According to optPBE-vdW, Ga<sub>2</sub>AsBi (I-42d) (at 4.5 GPa) has a calculated energy band gap of 0.0 eV. At the HISS level, Sn<sub>8</sub>PdAgNi<sub>4</sub> (C2/m) (-3% biaxial strain in the (001) plane) (remark: doubtful) shows a strain-induced change in total energy of 20.95 meV atom⁻¹. According to revTPSS, 1T-palladium diselenide (P-3m1) (+2.4% uniaxial strain along [0001]) has a density of states within about 0.2 eV of the Fermi energy of 0.401 states/eV per atom, a Fermi velocity averaged over the Fermi surface of 5.259 10⁵ m/s, a strain-induced change in total energy of 1.159 meV atom⁻¹ and a uniaxial stress (+ tensile, − compressive) of 0.898 GPa. When C12H32N2O9 (C2) is measured, a = 10.073, b = 7.394, c = 12.194 Å (120 K, X-ray diffraction, on the paper's own axes). At the rVV10 level, C12H32N2O9 (C2) shows a lattice constant a of 10.13 Å, a cell length b of 7.316 Å, a density of 1.332 g/cm3, a ⟨d<sub>NN</sub>⟩ of 1.091 Å and an interaxial angle β in the conventional cell of 93.11 degrees. According to r²SCAN, PdCo<sub>2</sub>GeSi<sub>2</sub> (P4/mmm) (at 3 GPa) has a power reflection coefficient at 589 nm of 52.90 %, a n at 589 nm of 2.526, a 589 nm extinction coefficient of 3.003, a n at 193 nm of 2.557 and a 193 nm extinction coefficient of 2.748. According to r2SCAN+D3(BJ), 1T-VS2 (P-3m1) (at 4.5 GPa) has a density of states within about 0.2 eV of the Fermi energy of 0.677 states/eV per atom and a Fermi velocity averaged over the Fermi surface of 3.425 10⁵ m/s. According to OFR2, ZrRhGa (P-6m2) has a formation enthalpy of -0.8 eV/atom. According to rVV10, C<sub>5</sub>H<sub>3</sub>BrN<sub>2</sub>Se<sub>2</sub> (P1) (at 4 GPa) has an atomic volume of 13 Å3/atom. According to MACE-MPA-0 (machine-learned potential), PbZrBaO<sub>5</sub> (C2/c) (-1% biaxial strain in the (100) plane) has a strain-induced change in total energy of 1.982 meV atom⁻¹ and an average in-plane stress (tensile positive) of -1.859 GPa. At the SevenNet-0+D3(BJ) (machine-learned potential) level, PdCs<sub>2</sub>F<sub>3</sub>Br (Amm2) (-0.75% biaxial strain in the (001) plane) shows an atomic volume of 27 Å3/atom. At the HSE06 level, PtHfSr<sub>2</sub>O<sub>6</sub> (C2/m) (at 10 GPa) (remark: doubtful) shows a hole effective mass (harmonic mean over directions) of 2.433 m_e. According to PBEsol, CrCuTe<sub>2</sub> (R-3m) (at 6 GPa) has a lattice constant a of 3.567 Å, a c of 23.71 Å, a density of 7.068 g/cm3, a ⟨d<sub>NN</sub>⟩ of 2.440 Å, a shortest Cu–neighbor distance in the first coordination shell of 2.392 Å and a maximum first-shell bond length around copper of 2.392 Å. According to r²SCAN, InMo (P4/nmm) has an atomic volume of 19 Å3/atom. At the r²SCAN level, FeRuBi<sub>2</sub>O<sub>6</sub> (P4/mmm) (at 20 GPa) shows a net magnetic moment μ of 0.6 μ_B/atom. According to SCAN, SrNiCuAu (Pm) (+1% biaxial strain in the (100) plane) has a density of states within about 0.2 eV of the Fermi energy of 0.473 states/eV per atom. According to r²SCAN, Bi<sub>2</sub>KRbCs<sub>4</sub> (P-62m) has a calculated energy band gap of 0.3 eV. At the PET-OMat-S (machine-learned potential) level, WBaAs<sub>3</sub> (C2/m) shows an atomic volume of 30 Å3/atom. At the LDA level, VAuTe<sub>2</sub> (R-3m) (at 15 GPa) shows a density of states within about 0.2 eV of the Fermi energy of 0.424 states/eV per atom. At the PET-OMat-S (machine-learned potential) level, H<sub>4</sub>CrNBr<sub>3</sub> (P6<sub>3</sub>) shows a formation enthalpy of -0.7 eV/atom. According to PBEsol, CuLiPb<sub>2</sub>S<sub>2</sub>F<sub>2</sub> (P-4m2) has an atomic volume of 17 Å3/atom. According to r²SCAN, GaRu<sub>4</sub>Y<sub>4</sub> (C2/m) has a density of 7.175 g/cm3, a ⟨d<sub>NN</sub>⟩ of 2.655 Å, a lattice constant a of 10.21 Å, a cell length b of 4.306 Å, a c of 9.259 Å and an interaxial angle β in the conventional cell of 109.4 degrees. According to r²SCAN, Cu<sub>3</sub>Mn (Pm-3m) (remark: not the ground state) has a density of states within about 0.2 eV of the Fermi energy of 0.449 states/eV per atom, a Fermi velocity averaged over the Fermi surface of 6.348 10⁵ m/s, a spin polarization around the Fermi energy of -30.58 %, a polycrystalline shear modulus in the Voigt-Reuss-Hill approximation of 45.79 GPa, an isotropic Young's modulus in the Voigt–Reuss–Hill (VRH) scheme of 123.0 GPa and a stiffness matrix element C11 of 157.3 GPa. At the HSE06 level, MnCsOSe (P4/nmm) (remark: not the ground state) shows a calculated energy band gap of 0.0 eV. According to r²SCAN, orthorhombic Ga₄AlInN₆ (Cmmm) (uniaxially strained by +1.6% along [001]) has an atomic volume of 10 Å3/atom.